When the (010) facet of NiCuAl₂ (Cm, no. 8) (thickness t = 4.4 Å) is calculated with DFT-PBE, the work function is 4.40 eV.

We ran PBE+D3(BJ) on W₂V₂S₇Te (P3m1, no. 156) and found that its density of states within about 0.4 eV of the Fermi level is 0.381 states/eV per atom, its spin polarisation near the Fermi level is -24.66 % and its largest spin moment on one atom is 0.768 μB.

We ran DFT-PBEsol on ordered Hf₀.₅Ti₀.₅O₂ (I4₁/amd, no. 141) and found that its volume is 12.0 Å³/atom.

We ran DFT-PBE on CaPbTi2O6 (I-42m) and found that its volume is 12.0 Å³/atom.

We ran revPBE on AlSb (F-43m, no. 216) and found that its volume is 30.9 Å³/atom. Experimentally, it has a volume of 28.86 Å³/atom (diffraction).

We ran MACE-MPA-0 (machine-learned potential) on the (110) facet of Ta (Im-3m, no. 229) (thickness t = 11.6 Å) and found that its surface energy is 2.21 J/m2. In experiments on Ta (Im-3m), the mean surface energy is 2.5 J/m² (solid-vapor, at the melting point).

We ran DFT-PBE on the (001) facet of ZrTa₂Si₆ (C222, no. 21) (thickness t = 6.7 Å) and found that its density of states within about 0.2 eV of the Fermi level is 0.902 states/eV per atom.

When the (10-10) facet of MnZnSe₂ (P-3m1, no. 164) (thickness t = 13.0 Å) is calculated with DFT (LDA), the calculated band gap is 0.00 eV.

When hawleyite (CdS) is calculated with DFT-PBE, the volume is 26.2 Å³/atom. When it is measured, the volume is 24.81 Å³/atom (diffraction).

We ran DFT (r2SCAN) on TaWS₂Se₂ (P3m1, no. 156) and found that its density of states within about 0.4 eV of the Fermi level is 0.337 states/eV per atom.

When GaAl₅N₆ (P31m, no. 157) is calculated with WC, the calculated widest gap near the Fermi level is 3.784 eV and the calculated gap between filled and empty levels is 3.784 eV.

We ran DFT-PBEsol on the (010) facet of BaNCSCl (P2₁/m, no. 11) (thickness t = 4.6 Å) and found that its electron affinity is 2.35 eV.